DFT results

Compound	Symmetry	Case	Method	Remark	net magnetization [Bohr magnetons per atom]	lab value
ErNiSb	F-43m	-	DFT-PBE	-	0.94	-
PtNi<sub>4</sub>	R-3m	-	DFT-PBE	-	0.60	-
VCr<sub>3</sub>C<sub>4</sub>	Pmmm	-	DFT-HSE06	-	0.83	-
calcite-type VBO3	R-3c	-1% biaxial strain in the (0001) plane	revPBE	-	0.40	unstrained VBO3 (R-3c): saturation moment per atom 0.362 μB (single crystal, static magnetisation)
Heusler TiCo2Sn	Fm-3m	-	DFT (LDA)	-	0.39	net moment 0.492 μB/atom (at 5 K, by SQUID magnetometry, on a polycrystal)
Fe<sub>5</sub>Pt<sub>3</sub>Ni<sub>2</sub>	P4/mmm	+1.5% uniaxial strain along [100], other dimensions held	DFT-PBEsol	-	1.62	-
FeCo3PtNi3	P-4m2	-	vdW-DF-cx	-	1.23	-
Nb<sub>2</sub>WVO<sub>8</sub>	C2/m	-	DFT-PBE	not the ground state	0.18	-
CrAu<sub>4</sub>	I4/m	-1% uniaxial strain along [100]	DFT-PBEsol	-	0.76	-
rutile-type NiF<sub>2</sub>	-	+1.6% uniaxial strain along [110], other dimensions held	DFT-PBEsol	-	0.00	-
HfVO<sub>4</sub>	Pmc2<sub>1</sub>	-	DFT (LDA)	-	0.14	-
Li4NbCu3O8	C2/m	-	DFT-r2SCAN	-	0.22	-
WTi2VSe8	Cmm2	-	DFT (LDA)	-	0.02	-
AgIr<sub>3</sub>Ni<sub>2</sub>	P3m1	-	DFT-PBEsol	-	0.25	-
Mn<sub>2</sub>Co<sub>2</sub>PdNi<sub>3</sub>	Pmm2	-	WC	-	1.28	-
KCoO<sub>2</sub>	Cmme	+2% biaxial strain in the (110) plane	DFT-PBEsol	-	0.00	-
Fe<sub>2</sub>CoPd	Cmmm	-	DFT-PBEsol	-	1.86	-
CrBi<sub>2</sub>S<sub>2</sub>Te<sub>2</sub>	-	nanosheet, +3% biaxial strain in its plane	DFT-PBEsol	-	0.57	-
LiMn2O3	C2/c	+2% biaxial strain in the (100) plane	DFT-PBEsol	not the ground state	1.34	-
Zn<sub>3</sub>Cu<sub>5</sub>O<sub>8</sub>	P4mm	-	DFT-HSE06	-	0.24	-
L10 FePd	P4/mmm	at 10 GPa	AM05	-	1.59	FePd (alloy, Fm-3m) at ambient pressure: saturation moment per atom 1.685 μB (magnetic induction)
WReS<sub>3</sub>Se	P3m1	-	DFT-PBE	-	0.09	-
NaVO2	R-3m	-	DFT-PBE	not the ground state	0.50	-
Ba<sub>2</sub>RuTiO<sub>6</sub>	P4/mmm	-	DFT-r2SCAN	doubtful	0.20	-
Sb<sub>2</sub>AlFeO<sub>6</sub>	Pmm2	on the lattice of Sb2RuFeO6	LAK	-	0.50	-
FeCoC<sub>2</sub>	Pmc2<sub>1</sub>	on the lattice of FeCoB2	vdW-DF-cx	-	0.09	-
Pb<sub>2</sub>SbVO<sub>6</sub>	Amm2	-	DFT (LDA)	-	0.14	-
Co<sub>5</sub>Ag<sub>6</sub>Au	P3m1	on the lattice of Co5Ag6Cu	BLYP	-	0.72	-
ZnCr2O2Se2	Cm	spins alternating (010) planes	PBEsol+U	-	0.00	-
Na4CuPdF8	P-1	+1.6% biaxial strain in the (100) plane, other dimensions held	vdW-DF-cx	-	0.07	-
Li<sub>4</sub>TiH<sub>4</sub>	I4/m	-	DFT (LDA)	-	0.23	-
Sr2MnO4	I4/mmm	-	DFT-HSE06	not the ground state	0.43	-